cubic CeIn3 in Pm-3m, No. 221 | revPBE | unit-cell parameter a: 4.759 angstrom [expt.: a = 4.69 Å (single crystal, powder X-ray diffraction)]